Calculated properties

Pd2In3 in P-3m1, -0.8% biaxial strain in the (0001) plane / SCAN (remark: doubtful: the k-mesh, or the interpolation on it, may be too coarse) / E_strained − E_unstrained: 1.819 meV per atom / average in-plane normal stress (+ tensile, − compressive): -1.751 GPa
Pb4SSe2Te in #160, external pressure of 6 GPa / DFT (LDA) / cell volume per atom: 25.9 Å^3/atom
RuIn3 in P42/mnm, +2.4% uniaxial strain along [110] / MACE-MPA-0 (machine-learned potential) / cell volume per atom: 23.0 Å^3/atom
CdZnCuMgSe4 in #82 / HISS / computed band-gap energy: 0.00 eV
rocksalt silver chloride, -1.6% [111] uniaxial strain / DFT-PBEsol / cell volume per atom: 20.2 Å^3/atom [lab value: unstrained AgCl (Fm-3m): volume 21.33 Å³/atom (diffraction)]
Sc2Sb2S3Te3 in R-3m / rVV10 / cell volume per atom: 27.6 Å^3/atom
Hf3SSeTe4 in P3m1 / SevenNet-0 (machine-learned potential) (remark: doubtful: it includes the strain energy of another functional's geometry) / ΔH_f: -1.03 eV/atom
AgCsTe in #187 / PET-OMAD-S (machine-learned potential) / lowest zone-center optical phonon frequency (negative if imaginary): 55.82 1/cm